| Crystal | Space group | System | experiment | Functional | Remark | Result |
|---|---|---|---|---|---|---|
| Zr2HfSTe5 | Cm | +1% (001) biaxial strain | - | r2SCAN+D3(BJ) | - | unit cell dimension a 15.17 Å; cell parameter along the b axis 3.949 Å; cell length c 9.524 Å; calculated density 6.312 g cm⁻³; mean nearest-neighbour distance 2.771 Å; shortest Te nearest-neighbour distance 2.865 Å |
| Al2Cd2Se3Te2 | P-3m1 | +1.5% (0001) biaxial strain | - | HSE06+D3 | - | calculated Eg^dir 1.908 eV; strain-induced change in total energy 3.453 meV/atom; average in-plane normal stress (+ tensile, − compressive) 1.434 GPa |
| PbSiO3 (lead(II) metasilicate) | Amm2 | - | PbSiO3 (P2/c): volume = 14.79 Å³/atom (diffraction) | PBEsol | - | atomic volume 12.5 Å³ per atom |
| Bi2Zr3Sb | Cmcm | - | - | PBEsol | without LO-TO splitting | top zone-centre optical mode 207 cm⁻¹ |
| CSe2 | Pa-3 | - | - | rVV10 | without LO-TO splitting | top zone-centre optical mode 1236 cm⁻¹ |
| CuInSbTe4 | Imma | - | - | HSE06 | - | calculated E_gap 0.00 eV |
| β-As2Te3 | R-3m | +0.75% biaxial strain in the (0001) plane | unstrained As2Te3 (C2/m): band gap = 1.0 eV (298 K) | HSE06+D3 | - | calculated E_gap 0.36 eV |
| ordered Mg0.125Zn0.875Te | I-42m | - | - | HSE06 | - | calculated E_gap 2.29 eV |
| Bi8Te3 | R-3m | -3% [0001] uniaxial strain, lateral dimensions fixed | - | rev-vdW-DF2 | - | strain-induced change in total energy 4.806 meV/atom; uniaxial stress (tension positive) -1.518 GPa |
| AgNbGe2 | P4/nmm | - | - | BEEF-vdW | - | formation energy -0.08 eV per atom |
| In4Ti5 | I4/mmm | - | - | BEEF-vdW | - | density of states N(E) averaged over approximately EF ± 0.2 eV 0.835 states/eV per atom |
| TaIrCuIn | F-43m | - | - | vdW-DF-C09 | - | calculated E_gap 0.28 eV |
| Pb5CdS2Se4 | P1 | with the lattice vectors of CdHg5S2Se4 | - | HSE06 | - | calculated Eg^dir 1.067 eV |
| ordered TaMo0.5W0.5SiC3 | Cm | -1.2% (001) biaxial strain | - | SevenNet-l3i5 (machine-learned potential) | - | strain-induced change in total energy 2.775 meV/atom; average in-plane normal stress (+ tensile, − compressive) -2.868 GPa |
| SnCdAg2STe3 | Cc | - | - | HSE06 | - | atomic volume 31.5 Å³ per atom |
| TiTe2 (titanium(IV) telluride) | P6_3/mmc | - | - | v2-sregTM | - | density of states N(E) averaged over approximately EF ± 0.2 eV 0.428 states/eV per atom |
| WTl2Br6 | Fm-3m | -3% (111) biaxial strain | - | PET-OMat-S (machine-learned potential) | - | atomic volume 31.9 Å³ per atom |
| NbAg3 | P4/nmm | -1.5% uniaxial strain along [001] | - | M06-SX | - | calculated E_gap 0.00 eV |
| CaClI | C2/m | - | - | PBEsol+D3(BJ) | - | formation energy -2.45 eV per atom |
| BiAu3Te4 | C2/m | - | - | PBEsol | - | atomic volume 26.2 Å³ per atom |
| VYSrBaO6 | I-4 | - | - | PBEsol | - | atomic volume 13.4 Å³ per atom |
| MgInF5 | C2/c | - | - | r2SCAN | - | electron band mass 0.57 m_e |
| Co3Pt2Al3 | R-3m | on the lattice of Co3Pt2Ni3 | - | r2SCAN | - | mean nearest-neighbour distance 2.421 Å; average of the 8 shortest interatomic distances from the Al site 2.521 Å |
| Pb2ZnPtO6 | R3 | - | - | PBEsol | - | atomic volume 12.7 Å³ per atom |
| MnLi4Au | Cmmm | - | - | PBEsol | not the ground state | density of states N(E) averaged over approximately EF ± 0.4 eV 0.614 states/eV per atom; maximum zone-centre phonon frequency ω_max of the modelled cell 418.3 cm⁻¹; highest spin moment of any atom 3.938 μB |
| Ni2RhFe | P4/mmm | - | - | PET-OMat-S (machine-learned potential) | - | isotropic shear modulus μ (Hill approximation) 89.06 GPa; modulus of elasticity (Hill average) 228.1 GPa; C11 240.1 GPa; C12 154.8 GPa; C13 130.7 GPa; C33 246.4 GPa |
| ordered In0.4Al0.2Ga0.4P0.8As0.2 | Cm | +2.4% [100] uniaxial strain | - | HSE06 | - | maximum first-shell In–neighbour separation r_max 2.636 Å; average transverse strain -0.552 % |
| ordered PbMg0.5Hg0.5Te2 | Cmmm | - | - | vdW-DF-C09 | doubtful: it includes the strain energy of another functional's geometry | formation energy -0.38 eV per atom |
| AgCuHgGeSe4 | Ama2 | +2.4% uniaxial strain along [100] | - | CHGNet 0.3.0 (machine-learned potential) | - | strain-induced change in total energy 0.774 meV/atom; uniaxial stress (tension positive) 0.390 GPa |
| Xe | Fm-3m | - | Xe (solid, Fm-3m): exciton binding energy = 1.02 eV (depends on the exciton model applied), refractive index = 1.49 (at 488 nm, 60 K) | HSE06+BSE | doubtful: the result may owe much to the strain of another method's geometry | binding energy of the lowest zero-momentum exciton 1.524 eV; spectral position of the lowest-energy bright exciton 5.859 eV; refractive index n at 589 nm with electron-hole interaction 1.597 |
| C4H5N3O5 | P-1 | - | - | HLE16 | - | calculated E_gap 2.64 eV |
| Cu12Si5 | R32 | - | - | r2SCAN | - | calculated density 7.308 g cm⁻³; mean nearest-neighbour distance 2.433 Å; unit cell dimension a 6.875 Å; cell length c 15.04 Å; avg. 1NN shell distance (Cu site) 2.636 Å |